Relaxed structures from a DFT study of interstitial Ar in Nb2O5 (C2/c)

They can include metastable forms and reference structures, such as a clean host or a free molecule. Learned potentials proposed many of the starting structures, and made any amorphous part.

A periodic cell (ArNb20O50), relaxed in r2SCAN with forces of up to 0.14 eV/Å left:
71
Lattice="6.3972 -7.3394 0.0298 -7.8231 -2.4465 5.3619 -4.9713 -7.3394 -5.4214" pbc="T T T"
O -5.328 -6.802 -4.099
Nb -0.778 -13.586 -4.033
Nb -3.549 -11.055 -4.045
Nb -3.486 -6.21 -4.028
O -1.719 -15.109 -3.382
O -1.712 -10.171 -3.404
O -4.251 -9.5 -2.935
O 2.346 -12.081 -2.698
O -0.758 -12.575 -2.508
O -7.091 -10.085 -2.494
O -0.725 -7.614 -2.454
O -3.254 -11.859 -1.973
O 3.244 -9.475 -2.026
O -3.172 -7.011 -2.005
Nb -4.282 -13.412 -1.384
O -6.104 -12.778 -1.433
Nb -1.408 -10.987 -1.359
O 0.4 -10.292 -1.449
Nb -7.829 -8.522 -1.362
Nb -4.233 -8.497 -1.4
O -6.029 -7.795 -1.408
Nb 2.21 -10.953 -1.268
Nb -1.288 -6.017 -1.314
O 0.494 -5.378 -1.284
Nb 2.38 -5.998 -1.212
O -2.457 -14.298 -0.742
O -8.804 -11.896 -0.728
O -2.406 -9.423 -0.729
O 3.866 -7.325 -0.561
O -2.368 -4.535 -0.637
O -4.891 -14.982 -0.165
O -4.895 -10.04 -0.223
O 1.395 -7.649 -0.202
O -4.965 -5.136 -0.232
O 1.503 -2.816 -0.218
O -1.418 -11.935 0.193
O -7.889 -9.45 0.186
O -1.365 -7.049 0.196
O -1.283 -2.258 0.24
O -3.932 -7.698 0.638
O -3.981 -12.597 0.675
O -10.342 -10.198 0.66
O -3.891 -2.805 0.678
O 2.265 -5.4 0.926
Ar -6.995 -13.657 0.98
O -6.828 -6.936 1.168
Nb -5.078 -6.223 1.235
O -0.339 -9.384 1.309
Nb -2.097 -8.606 1.279
Nb 1.415 -8.604 1.322
Nb -8.602 -6.164 1.27
O -6.687 -11.326 1.434
Nb -8.571 -10.994 1.362
Nb -4.843 -10.919 1.372
O -0.356 -4.482 1.424
Nb -2.106 -3.722 1.389
O -3.044 -10.17 2.019
O -9.487 -7.748 1.98
O -3.182 -5.285 2.003
O -5.709 -4.581 2.397
O 0.715 -7.115 2.536
O -5.451 -9.385 2.588
O -2.118 -7.647 2.827
O -8.478 -5.256 2.852
O -4.806 -6.838 3.147
O -4.637 -2.12 3.376
Nb -2.962 -6.088 3.857
Nb -5.654 -3.678 3.97
Nb -2.776 -11.096 4.072
O -1.026 -10.277 4.083
O -3.634 -7.526 5.005

A periodic cell (ArNb20O50, charge +2), relaxed in r2SCAN with forces of up to 0.50 eV/Å left:
71
Lattice="6.3972 -7.3394 0.0298 -7.8231 -2.4465 5.3619 -4.9713 -7.3394 -5.4214" pbc="T T T"
Nb -3.383 -6.351 -4.227
Nb -0.682 -13.529 -4.099
Nb -3.473 -11.043 -4.14
O -5.251 -6.82 -4.079
Ar 1.804 -11.463 -3.515
O -1.686 -10.156 -3.457
O -1.716 -15.042 -3.413
O -4.22 -9.48 -3.015
O -0.73 -12.478 -2.599
O -0.707 -7.552 -2.61
O -7.058 -10.073 -2.54
O -3.182 -6.953 -2.159
O -3.211 -11.841 -2.049
O 3.199 -9.434 -2.023
Nb -4.213 -8.501 -1.488
Nb -4.187 -13.371 -1.372
Nb -1.4 -10.957 -1.406
O 0.379 -10.148 -1.374
Nb -7.777 -8.519 -1.423
O -5.998 -7.793 -1.432
Nb -1.438 -6.025 -1.408
O 0.368 -5.351 -1.391
O -5.989 -12.699 -1.305
Nb 2.109 -6.17 -1.291
O -4.891 -5.269 -1.316
Nb 2.161 -10.741 -1.011
O -2.411 -14.288 -0.761
O -8.799 -11.88 -0.797
O -2.422 -9.402 -0.768
O 3.971 -7.018 -0.688
O -2.451 -4.507 -0.674
O -4.847 -15.05 -0.311
O -4.922 -10.021 -0.302
O 1.471 -2.798 -0.29
O 1.423 -7.698 -0.231
O -7.856 -14.452 0.056
O -1.401 -11.938 0.14
O -7.856 -9.47 0.121
O -1.396 -7.057 0.1
O -5.127 -4.973 0.074
O -1.376 -2.196 0.175
O -10.313 -10.298 0.523
O -3.909 -12.551 0.614
O -3.926 -7.666 0.571
O 2.461 -5.299 0.668
O -3.895 -2.739 0.759
O -6.667 -11.596 1.248
Nb -8.463 -11.053 1.27
Nb -4.85 -10.921 1.263
Nb -2.065 -8.593 1.265
O -6.769 -6.966 1.253
Nb -8.53 -6.125 1.252
O -0.317 -9.361 1.354
Nb 1.403 -8.497 1.45
O -0.287 -4.464 1.369
Nb -2.053 -3.766 1.377
Nb -4.985 -6.393 1.512
O -9.674 -7.629 1.922
O -3.104 -10.116 1.955
O -3.127 -5.275 1.989
O -5.622 -9.449 2.448
O -5.69 -4.666 2.387
O 0.693 -6.985 2.451
O -2.115 -7.593 2.788
O -8.507 -5.178 2.798
O -4.638 -2.092 3.323
O -4.668 -6.998 3.36
Nb -5.641 -3.687 3.908
Nb -2.807 -10.998 4.041
O -1.017 -10.28 4.036
Nb -2.789 -6.064 3.983

A periodic cell (ArNb20O50, charge +4), relaxed in r2SCAN with forces of up to 0.43 eV/Å left:
71
Lattice="6.3972 -7.3394 0.0298 -7.8231 -2.4465 5.3619 -4.9713 -7.3394 -5.4214" pbc="T T T"
Nb -0.623 -13.243 -4.126
O -5.334 -6.821 -4.089
Nb -3.601 -11.038 -4.049
Nb -3.535 -6.111 -4.021
Nb -0.86 -8.771 -3.9
O -1.698 -14.97 -3.512
O -1.759 -10.265 -3.305
O 2.094 -11.916 -2.897
O -4.273 -9.502 -2.893
O -7.253 -10.135 -2.485
O -0.741 -12.582 -2.412
O -0.782 -7.755 -2.387
O -3.269 -11.845 -2.012
O -3.275 -6.973 -1.988
O 3.141 -9.395 -1.918
Nb -7.945 -8.177 -1.765
O -6.029 -12.703 -1.424
Nb 2.028 -10.921 -1.364
O 0.269 -10.218 -1.38
O -6.119 -7.86 -1.38
O 0.313 -5.346 -1.377
Nb -4.278 -13.402 -1.344
Nb -1.481 -11.06 -1.265
Nb -4.292 -8.524 -1.347
Nb -1.434 -6.17 -1.332
Nb 2.117 -6.005 -1.291
O -7.372 -10.631 -1.168
O -8.559 -11.563 -0.872
O -2.418 -14.239 -0.651
O -2.484 -9.42 -0.675
O -2.462 -4.516 -0.71
O 3.953 -6.869 -0.623
O -4.944 -14.955 -0.191
O 1.375 -7.581 -0.203
O -4.961 -5.107 -0.197
O -4.964 -10.048 -0.147
O 1.696 -2.644 -0.126
O -7.867 -14.148 0.224
O -1.484 -11.876 0.338
O -1.464 -7.011 0.272
O -1.449 -2.061 0.347
O -3.975 -12.587 0.725
O -10.189 -10.086 0.668
O -3.993 -7.672 0.718
O 2.41 -5.229 0.742
O -3.977 -2.764 0.681
Ar -7.475 -8.949 0.808
Nb -2.202 -3.791 1.07
O -6.818 -11.676 1.326
O -0.425 -9.346 1.3
Nb -2.234 -8.685 1.265
Nb 1.31 -8.583 1.3
O -0.412 -4.397 1.302
Nb -5.002 -11.049 1.388
O -6.779 -6.633 1.421
Nb -4.993 -6.077 1.358
Nb -8.628 -6.045 1.482
O -9.594 -7.664 2.048
O -3.111 -5.233 2.032
O -3.168 -10.161 2.057
O 0.764 -7.059 2.535
O -5.619 -4.492 2.526
O -5.611 -9.485 2.577
O -2.082 -7.731 2.932
O -8.563 -5.144 3.042
O -4.661 -6.882 3.406
O -4.653 -1.969 3.404
Nb -2.755 -6.248 3.844
Nb -5.74 -3.502 4.037
Nb -2.914 -10.905 4.148
O -1.111 -10.186 4.095

A periodic cell (ArNb20O50, charge -2), relaxed in r2SCAN with forces of up to 0.15 eV/Å left:
71
Lattice="6.3972 -7.3394 0.0298 -7.8231 -2.4465 5.3619 -4.9713 -7.3394 -5.4214" pbc="T T T"
Nb -0.661 -13.505 -4.169
Nb -3.663 -11.088 -4.173
O -5.307 -6.92 -4.114
Nb -3.557 -6.114 -4.101
O -1.607 -15.051 -3.386
O -1.795 -10.15 -3.427
O -4.304 -9.43 -3.015
O 2.119 -11.986 -2.869
O -0.725 -12.514 -2.617
O -7.062 -10.131 -2.541
O -0.699 -7.614 -2.469
O -3.427 -11.69 -2.247
O 3.108 -9.364 -1.969
O -3.214 -6.988 -2.032
Nb -1.541 -10.963 -1.594
Nb 2.113 -10.947 -1.35
O 0.273 -10.328 -1.408
Nb -7.738 -8.618 -1.379
Nb -4.222 -8.554 -1.424
Nb -1.431 -6.057 -1.358
Nb 2.148 -6.028 -1.374
O 0.361 -5.3 -1.374
O -5.914 -12.703 -1.331
O -5.994 -7.803 -1.341
Nb -4.008 -13.311 -1.232
O -2.467 -4.492 -0.759
O -8.769 -11.852 -0.685
O -2.41 -9.417 -0.697
O -8.957 -7.324 -0.659
O 3.963 -6.938 -0.714
O -2.192 -12.415 -0.424
O -4.908 -10.119 -0.251
O -5.013 -14.947 -0.242
O 1.494 -7.566 -0.217
O -4.913 -5.158 -0.172
O 1.395 -2.653 -0.22
O -7.768 -14.373 0.135
O -7.686 -9.575 0.192
O -1.495 -6.966 0.202
O -1.431 -2.12 0.18
O -10.274 -10.114 0.631
O 2.433 -5.228 0.645
O -3.947 -7.719 0.678
O -3.993 -2.777 0.666
O -4.144 -12.675 0.887
Ar -0.637 -11.186 1.022
O -0.443 -4.456 1.194
Nb -8.509 -11.025 1.328
O -6.771 -6.748 1.294
Nb -8.625 -6.219 1.282
Nb -2.22 -3.673 1.273
O -6.776 -11.832 1.364
Nb -5.016 -11.019 1.352
O -0.301 -8.846 1.419
Nb -2.202 -8.525 1.356
Nb 1.528 -8.428 1.407
Nb -4.931 -6.166 1.374
O -3.172 -10.136 1.98
O -9.55 -7.753 1.959
O -3.089 -5.265 1.995
O -5.721 -9.44 2.417
O 0.95 -6.9 2.591
O -5.486 -4.711 2.662
O -8.622 -5.207 2.842
O -2.149 -7.592 2.912
O -4.592 -2.112 3.309
O -4.595 -6.992 3.38
O -1.038 -10.255 3.9
Nb -2.837 -10.983 3.991
Nb -2.719 -5.994 4.044
Nb -5.626 -3.57 4.096

A periodic cell (ArNb20O50, charge -1, atomic moments summing to 0.9 μB), relaxed in r2SCAN with forces of up to 0.14 eV/Å left:
71
Lattice="6.3972 -7.3394 0.0298 -7.8231 -2.4465 5.3619 -4.9713 -7.3394 -5.4214" pbc="T T T"
O -5.331 -6.784 -4.095
Nb -0.782 -13.587 -4.042
Nb -3.556 -11.053 -4.033
Nb -3.486 -6.201 -4.017
O -1.719 -15.117 -3.381
O -1.72 -10.171 -3.401
O -4.262 -9.485 -2.944
O 2.345 -12.077 -2.695
O -0.766 -12.574 -2.504
O -7.088 -10.09 -2.486
O -0.724 -7.617 -2.456
O -3.262 -11.849 -1.98
O 3.246 -9.475 -2.031
O -3.165 -7.011 -2.001
O 0.401 -10.29 -1.457
Nb -4.275 -13.419 -1.377
O -6.105 -12.792 -1.435
Nb -1.406 -10.996 -1.37
Nb -7.824 -8.525 -1.367
Nb -4.232 -8.497 -1.394
O -6.027 -7.789 -1.399
Nb 2.21 -10.946 -1.261
Nb -1.286 -6.02 -1.32
O 0.495 -5.383 -1.285
Nb 2.386 -5.999 -1.205
O -2.454 -14.301 -0.741
O -8.8 -11.891 -0.716
O -2.416 -9.415 -0.726
O 3.856 -7.334 -0.568
O -2.363 -4.538 -0.639
O -4.893 -14.976 -0.163
O -4.896 -10.042 -0.229
O 1.396 -7.646 -0.203
O -4.972 -5.133 -0.233
O 1.505 -2.816 -0.212
O -1.418 -11.935 0.195
O -7.885 -9.445 0.188
O -1.364 -7.051 0.192
O -1.282 -2.26 0.24
O -3.941 -7.702 0.635
O -3.98 -12.594 0.677
O -10.339 -10.199 0.658
O -3.876 -2.806 0.679
O 2.26 -5.392 0.926
Ar -7.001 -13.658 0.985
O -6.826 -6.932 1.175
Nb -5.076 -6.221 1.237
O -0.332 -9.389 1.316
Nb -2.087 -8.622 1.264
Nb 1.422 -8.598 1.327
Nb -8.602 -6.155 1.267
O -6.687 -11.324 1.428
Nb -8.578 -10.994 1.352
Nb -4.847 -10.915 1.376
O -0.36 -4.491 1.417
Nb -2.106 -3.723 1.387
O -3.038 -10.176 2.019
O -9.48 -7.742 1.983
O -3.193 -5.286 1.995
O -5.712 -4.577 2.398
O 0.711 -7.12 2.535
O -5.446 -9.381 2.583
O -2.131 -7.651 2.813
O -8.474 -5.258 2.859
O -4.817 -6.837 3.151
O -4.633 -2.123 3.376
Nb -2.96 -6.093 3.845
Nb -5.649 -3.683 3.98
Nb -2.771 -11.095 4.07
O -1.022 -10.279 4.09
O -3.628 -7.535 5.001

A periodic cell (ArNb20O50, charge +3, atomic moments summing to 0.9 μB), relaxed in r2SCAN with forces of up to 1.15 eV/Å left:
71
Lattice="6.3972 -7.3394 0.0298 -7.8231 -2.4465 5.3619 -4.9713 -7.3394 -5.4214" pbc="T T T"
Nb -0.656 -13.292 -4.079
O -5.351 -6.862 -4.069
Nb -3.657 -11.063 -4.037
Nb -0.846 -8.882 -3.974
Nb -3.559 -6.151 -4.014
O -1.768 -14.921 -3.492
O -1.8 -10.303 -3.307
O 2.083 -11.936 -2.902
O -6.933 -9.842 -2.836
O -4.28 -9.524 -2.838
O -0.74 -12.562 -2.407
O -0.775 -7.775 -2.441
O -3.279 -11.877 -1.962
O -3.277 -6.969 -1.999
O 3.135 -9.405 -1.931
Nb -7.882 -8.191 -1.727
O -7.103 -10.225 -1.552
Nb 2.016 -10.914 -1.388
O 0.25 -10.225 -1.389
Nb -1.371 -6.249 -1.413
O 0.328 -5.341 -1.36
Nb -4.3 -13.432 -1.332
O -6.052 -12.662 -1.34
Nb -4.253 -8.513 -1.312
O -6.075 -7.776 -1.331
Nb 2.143 -6.003 -1.289
Nb -1.521 -11.026 -1.231
O -2.457 -4.553 -0.812
O -2.424 -14.252 -0.657
O -8.818 -11.78 -0.634
O -2.491 -9.411 -0.646
O 3.941 -6.894 -0.618
O -4.94 -14.971 -0.176
O 1.366 -7.588 -0.185
O -4.95 -5.091 -0.17
O -4.975 -10.039 -0.125
O 1.443 -2.666 -0.097
O -7.828 -14.232 0.233
O -1.481 -7.003 0.247
O -1.426 -2.146 0.225
O -1.457 -11.891 0.343
O -3.97 -12.593 0.732
O -10.231 -10.115 0.715
O -3.989 -7.65 0.735
O 2.409 -5.212 0.739
O -3.958 -2.78 0.664
Ar -7.497 -9.033 0.754
Nb -2.205 -3.887 0.942
O -0.413 -9.307 1.339
Nb 1.346 -8.593 1.314
O -6.792 -11.718 1.354
Nb -4.968 -11.043 1.406
Nb -2.203 -8.563 1.392
O -6.776 -6.694 1.406
Nb -5.003 -6.08 1.373
O -0.45 -4.479 1.365
Nb -8.622 -6.078 1.454
O -9.579 -7.695 2.027
O -3.169 -10.13 2.064
O -3.153 -5.143 2.077
O -5.64 -9.491 2.578
O 0.707 -7.087 2.559
O -5.653 -4.524 2.565
O -2.152 -7.584 2.946
O -8.563 -5.129 2.982
O -4.666 -6.895 3.409
O -4.557 -2.04 3.407
Nb -2.85 -6.017 4.003
Nb -2.863 -10.881 4.112
O -1.063 -10.178 4.112
Nb -5.681 -3.551 4.09

A periodic cell (ArNb20O50, charge +2), relaxed in r2SCAN with forces of up to 0.84 eV/Å left:
71
Lattice="6.3972 -7.3394 0.0298 -7.8231 -2.4465 5.3619 -4.9713 -7.3394 -5.4214" pbc="T T T"
Nb -3.517 -11.081 -4.18
Nb -0.679 -13.533 -4.097
Nb -3.588 -6.004 -3.972
O -5.319 -6.862 -3.774
O -1.719 -10.16 -3.474
O -1.688 -15.073 -3.395
O -4.246 -9.527 -3.067
O 2.181 -11.863 -2.885
O -0.724 -12.502 -2.598
O -7.116 -10.11 -2.567
O -0.613 -7.675 -2.448
O -3.234 -11.887 -2.109
O 3.213 -9.413 -1.953
O -3.183 -7.01 -2.023
Nb -4.19 -8.604 -1.506
Nb -4.24 -13.407 -1.394
O -6.051 -12.725 -1.45
Nb -1.424 -11.024 -1.409
O 0.379 -10.29 -1.363
Nb -7.761 -8.572 -1.369
Nb 2.18 -6.097 -1.418
O 0.404 -5.384 -1.373
Nb 2.164 -10.932 -1.267
O -5.98 -7.888 -1.306
Nb -1.391 -6.105 -1.345
O -2.418 -9.464 -0.771
O -2.415 -14.372 -0.734
O -8.898 -11.858 -0.739
O 3.982 -7.006 -0.725
O -2.412 -4.557 -0.714
O -4.923 -10.183 -0.341
O -4.871 -5.296 -0.28
O 1.387 -2.729 -0.347
O -4.931 -14.925 -0.184
O 1.488 -7.627 -0.228
O -7.792 -14.443 0.074
O -1.423 -12.012 0.117
O -7.789 -9.576 0.166
O -1.435 -7.076 0.198
O -1.421 -2.241 0.16
O -3.892 -12.635 0.637
O -3.89 -7.919 0.566
O 2.479 -5.26 0.629
O -3.931 -2.835 0.665
O -10.256 -10.103 0.813
Nb -4.873 -11.051 1.245
O -0.261 -9.305 1.195
Nb -4.815 -6.436 1.162
O -6.645 -11.854 1.335
Nb -2.04 -8.676 1.318
Nb 1.512 -8.54 1.333
O -6.693 -6.888 1.286
Nb -8.512 -6.238 1.272
O -0.318 -4.479 1.3
Nb -2.109 -3.764 1.321
Nb -8.382 -11.108 1.396
O -3.117 -10.21 1.935
O -3.246 -5.281 1.94
O -9.525 -7.752 1.976
Ar -5.945 -4.324 2.049
O -5.633 -9.51 2.4
O 0.728 -7.1 2.514
O -2.171 -7.626 2.811
O -8.516 -5.217 2.803
O -4.692 -6.929 3.267
O -4.679 -2.139 3.408
O -0.967 -10.16 3.494
Nb -2.844 -11.042 4.013
Nb -2.867 -6.084 3.985
Nb -5.63 -3.415 4.502
O -7.569 -2.596 4.936

A periodic cell (ArNb48O120), relaxed in r2SCAN:
169
Lattice="-12.7944 0 -0.0595 -3.5454 7.3394 -10.813 -3.5454 -7.3394 -10.813" pbc="T T T"
O -17.415 -0.39 -20.973
O -7.456 0.565 -20.324
O -10.242 -0.405 -19.63
O -12.756 0.26 -19.135
O -15.568 -0.285 -18.774
O -18.075 0.33 -18.287
O -11.736 -2.08 -18.244
Nb -9.94 -1.183 -17.576
Nb -6.386 -1.171 -17.602
O -8.164 -0.418 -17.624
Nb -16.305 1.263 -17.621
Nb -12.746 1.266 -17.618
O -14.53 1.995 -17.613
O -17.36 -2.066 -16.963
O -10.958 0.372 -16.943
O -17.298 2.807 -16.922
O -7.099 -2.68 -16.506
O -13.482 -0.267 -16.443
O -7.087 2.195 -16.377
O -16.298 0.286 -16.072
O -9.918 2.74 -16.061
O -9.932 -2.135 -16.028
O -12.471 -2.788 -15.551
O -12.441 2.097 -15.566
O -6.05 -0.35 -15.548
O -8.954 -4.455 -15.015
Nb -7.202 -3.742 -14.999
Nb -10.722 -3.667 -14.883
O -15.275 -1.98 -14.914
Nb -17.053 -1.232 -14.945
Nb -13.499 -1.229 -14.899
O -8.88 0.45 -14.909
Nb -10.658 1.196 -14.893
Nb -7.099 1.173 -14.875
O -15.228 2.897 -14.914
Nb -17.014 3.601 -14.933
Nb -13.451 3.654 -14.919
O -11.645 4.546 -14.252
O -5.307 -2.817 -14.23
O -11.676 -0.353 -14.241
O -5.273 2.084 -14.218
O -7.829 -2.109 -13.823
O -14.193 0.318 -13.767
O -14.175 5.194 -13.77
O -14.188 -4.617 -13.746
O -7.813 2.701 -13.713
O -17.059 -5.193 -13.447
O -17.048 -0.285 -13.389
O -10.634 2.18 -13.36
O -16.989 4.561 -13.376
O -10.648 -2.722 -13.332
O -6.943 -4.404 -13.108
O -13.189 -2.071 -12.858
O -13.146 2.842 -12.875
O -6.724 5.197 -12.884
O -6.774 0.351 -12.847
Nb -5.089 -3.621 -12.376
O -16.041 -2.999 -12.294
Nb -11.27 -6.036 -12.18
O -9.474 -5.382 -12.169
Nb -14.208 -3.627 -12.22
Nb -11.378 -1.152 -12.191
Nb -7.802 -1.211 -12.24
O -9.575 -0.466 -12.192
Nb -14.184 1.314 -12.231
Nb -4.977 1.293 -12.191
O -15.975 2.01 -12.228
Nb -11.344 3.745 -12.208
Nb -7.781 3.72 -12.2
O -9.562 4.466 -12.207
Nb -4.91 6.056 -12.16
Nb -14.166 6.188 -12.236
Nb -7.598 -6 -12.103
O -12.354 -4.505 -11.564
O -12.369 0.406 -11.562
O -12.367 5.274 -11.557
O -5.977 -2.096 -11.541
O -5.989 2.823 -11.524
O -5.789 -5.057 -11.233
O -8.469 -2.768 -11.067
O -14.862 -0.249 -11.104
O -14.881 4.616 -11.075
O -14.822 -5.196 -11.029
O -8.518 2.19 -11.024
O -8.575 7.052 -11.05
O -11.351 -7.05 -10.66
O -11.39 -2.126 -10.653
O -11.333 2.76 -10.667
O -5.036 0.356 -10.64
O -4.858 5.1 -10.61
O -13.94 -2.799 -10.171
O -7.516 -0.343 -10.153
O -13.865 2.11 -10.182
O -7.449 4.547 -10.159
O -7.709 -5.375 -9.961
Ar -4.152 -3.887 -9.836
Nb -14.851 -6.2 -9.494
Nb -5.761 -6.221 -9.489
O -10.328 -4.384 -9.5
Nb -12.11 -3.693 -9.518
Nb -8.528 -3.693 -9.481
Nb -14.825 -1.151 -9.52
Nb -5.76 -1.156 -9.454
O -10.291 0.472 -9.499
Nb -12.056 1.242 -9.509
Nb -8.518 1.218 -9.488
Nb -5.668 3.625 -9.455
Nb -14.901 3.652 -9.531
O -10.288 5.31 -9.505
Nb -12.052 6.076 -9.5
Nb -8.524 6.077 -9.542
O -3.881 -1.552 -9.389
O -3.879 2.895 -9.445
O -13.042 -5.282 -8.857
O -13.09 4.546 -8.852
O -6.689 -2.793 -8.846
O -13.052 -0.326 -8.85
O -6.714 2.095 -8.812
O -15.513 0.416 -8.377
O -9.217 -2.134 -8.334
O -9.249 2.755 -8.342
O -2.825 5.221 -8.35
O -15.426 -4.718 -8.169
O -5.75 -5.209 -7.966
O -12.093 -2.715 -7.969
O -12.058 2.2 -7.963
O -5.743 -0.242 -7.889
O -5.669 4.607 -7.918
O -14.591 -2.046 -7.471
O -14.59 2.869 -7.466
O -8.213 -4.494 -7.423
O -8.214 0.405 -7.427
O -4.584 -2.948 -6.859
Nb -6.396 -3.627 -6.789
Nb -12.773 -1.184 -6.798
Nb -9.202 -1.155 -6.791
O -10.993 -0.444 -6.79
Nb -2.814 1.319 -6.757
O -4.612 2.021 -6.78
Nb -12.796 3.741 -6.799
Nb -9.237 3.74 -6.806
O -11.011 4.476 -6.79
Nb -2.774 -3.587 -6.683
Nb -6.409 1.318 -6.744
O -13.796 0.377 -6.162
O -7.385 -2.065 -6.132
O -7.446 2.845 -6.129
O -9.917 -2.712 -5.644
O -3.519 -0.252 -5.602
O -9.926 2.188 -5.614
O -12.761 -2.159 -5.258
O -12.772 2.731 -5.28
O -6.382 0.313 -5.223
O -2.519 2.115 -4.755
O -2.484 -2.786 -4.713
O -8.89 -0.355 -4.75
Nb -13.467 1.149 -4.16
O -5.281 -1.959 -4.07
Nb -7.07 -1.245 -4.079
O -11.69 0.447 -4.096
Nb -9.9 1.186 -4.089
Nb -3.501 -1.2 -4.039
O -1.672 -0.387 -3.402
O -8.118 2.092 -3.407
O -4.137 0.317 -2.833
O -7.08 -0.259 -2.548
O -9.591 0.374 -2.045
O -12.413 -0.445 -1.399
O -2.567 0.032 -0.629

A periodic cell (ArNb48O120, charge +2), relaxed in r2SCAN with forces of up to 0.22 eV/Å left:
169
Lattice="-12.7944 0 -0.0595 -3.5454 7.3394 -10.813 -3.5454 -7.3394 -10.813" pbc="T T T"
O -17.44 -0.36 -21.004
O -7.438 0.445 -20.273
O -10.253 -0.385 -19.599
O -12.774 0.278 -19.118
O -15.62 -0.267 -18.788
O -18.139 0.352 -18.287
O -11.823 -2.096 -18.182
Nb -9.932 -1.187 -17.561
Nb -6.352 -1.18 -17.569
O -8.158 -0.48 -17.55
Nb -16.336 1.258 -17.613
Nb -12.761 1.281 -17.591
O -14.555 1.987 -17.601
O -17.368 -2.11 -16.969
O -17.37 2.786 -16.958
O -10.961 0.349 -16.916
O -14.693 -2.587 -16.672
O -7.07 -2.775 -16.455
O -13.46 -0.227 -16.369
O -7.099 2.156 -16.42
O -16.305 0.234 -16.089
O -9.935 -2.205 -16.028
O -9.934 2.734 -16.046
O -12.452 2.111 -15.553
O -6.066 -0.373 -15.531
O -12.405 -2.728 -15.348
O -8.792 -4.516 -14.869
Nb -7.006 -3.743 -14.917
Nb -17.051 -1.258 -14.906
O -8.878 0.451 -14.872
Nb -10.647 1.202 -14.878
Nb -7.09 1.18 -14.882
O -15.274 2.9 -14.918
Nb -17.066 3.613 -14.908
Nb -13.499 3.642 -14.923
Nb -10.515 -3.727 -14.796
Nb -13.548 -1.065 -14.749
O -15.275 -1.924 -14.587
O -11.69 4.55 -14.251
O -5.252 -2.838 -14.22
O -11.669 -0.336 -14.174
O -5.292 2.07 -14.197
O -14.175 -4.584 -13.801
O -7.808 -2.202 -13.821
O -14.215 5.186 -13.767
O -14.221 0.416 -13.716
O -7.808 2.712 -13.719
O -17.023 -5.203 -13.409
O -17.079 -0.268 -13.376
O -17.058 4.589 -13.369
O -10.573 -2.733 -13.279
O -10.659 2.19 -13.349
O -13.193 2.85 -12.85
O -6.748 -4.547 -12.848
O -13.137 -2.049 -12.811
O -6.781 0.321 -12.837
O -6.788 5.23 -12.839
Nb -7.767 -1.275 -12.266
Nb -11.368 -6.071 -12.223
Nb -7.785 -6.064 -12.211
O -9.58 -5.35 -12.225
Nb -4.929 -3.677 -12.165
Nb -14.161 -3.628 -12.24
O -15.958 -2.936 -12.154
Nb -11.336 -1.168 -12.153
O -9.526 -0.483 -12.158
Nb -5.001 1.242 -12.152
O -16.008 2.008 -12.176
Nb -11.383 3.735 -12.2
Nb -7.801 3.69 -12.178
O -9.58 4.413 -12.177
Nb -4.986 6.139 -12.162
Nb -14.199 6.184 -12.243
Nb -14.22 1.365 -12.11
O -12.38 -4.514 -11.567
O -12.411 5.282 -11.571
O -5.952 -2.127 -11.538
O -12.387 0.378 -11.527
O -5.998 2.798 -11.499
O -14.887 -5.182 -11.077
O -8.49 -2.809 -11.088
O -14.91 -0.281 -11.059
O -8.449 2.047 -11.057
O -14.931 4.614 -11.072
O -8.516 7.08 -11.043
O -11.399 -7.024 -10.681
O -11.407 2.732 -10.675
O -4.957 -4.649 -10.621
O -11.344 -2.155 -10.624
O -4.99 0.241 -10.624
O -4.992 5.166 -10.609
O -13.86 -2.822 -10.177
O -7.454 -0.558 -10.217
O -7.481 -5.284 -10.14
O -13.905 2.084 -10.147
O -7.521 4.535 -10.142
Nb -8.384 0.921 -9.614
O -10.306 5.45 -9.619
Nb -5.674 -6.173 -9.459
Nb -14.905 -6.145 -9.532
O -10.281 -4.453 -9.498
Nb -12.067 -3.731 -9.497
Nb -8.493 -3.735 -9.517
Nb -14.858 -1.283 -9.536
Nb -5.599 -1.348 -9.466
O -10.267 0.474 -9.509
Nb -12.078 1.14 -9.519
Nb -5.707 3.635 -9.475
Nb -14.933 3.674 -9.521
Nb -12.111 6.094 -9.515
Nb -8.501 6.134 -9.505
O -3.843 -2.052 -9.429
O -3.927 2.912 -9.439
O -13.094 -0.39 -8.859
O -6.819 2.079 -8.852
O -13.132 4.532 -8.872
O -13.103 -5.264 -8.848
O -6.685 -2.846 -8.837
Ar -9.504 3.06 -8.74
O -9.207 -2.151 -8.373
O -2.833 -4.62 -8.306
O -2.825 0.269 -8.315
O -2.85 5.184 -8.306
O -12.067 -2.755 -7.956
O -5.743 -0.279 -7.981
O -12.091 2.146 -7.987
O -5.681 -5.191 -7.925
O -5.749 4.585 -7.915
O -14.589 -2.104 -7.476
O -8.277 0.428 -7.518
O -8.2 -4.528 -7.444
O -14.598 2.813 -7.442
O -10.946 4.515 -7.297
Nb -6.396 -3.633 -6.776
Nb -2.827 -3.642 -6.767
O -4.614 -2.905 -6.78
Nb -12.8 -1.22 -6.793
Nb -9.239 -1.195 -6.824
O -11.016 -0.471 -6.829
Nb -2.846 1.229 -6.773
Nb -6.442 1.284 -6.817
O -4.648 1.963 -6.805
Nb -12.839 3.66 -6.816
Nb -9.207 3.95 -6.272
O -7.43 -2.072 -6.151
O -13.832 0.323 -6.169
O -7.495 2.859 -6.101
O -9.952 -2.717 -5.653
O -10.002 2.2 -5.739
O -3.562 -0.292 -5.615
O -6.429 0.294 -5.297
O -12.804 2.64 -5.311
O -12.789 -2.178 -5.248
O -8.921 -0.324 -4.792
O -2.522 -2.82 -4.718
O -2.494 2.03 -4.733
O -5.344 -1.99 -4.09
Nb -7.122 -1.266 -4.105
Nb -3.552 -1.282 -4.075
O -11.688 0.443 -4.134
Nb -13.503 1.126 -4.116
Nb -9.936 1.199 -4.139
O -8.118 2.111 -3.469
O -1.738 -0.398 -3.4
O -4.246 0.261 -2.914
O -7.112 -0.267 -2.579
O -9.639 0.387 -2.117
O -12.452 -0.465 -1.42
O -2.453 0.341 -0.703
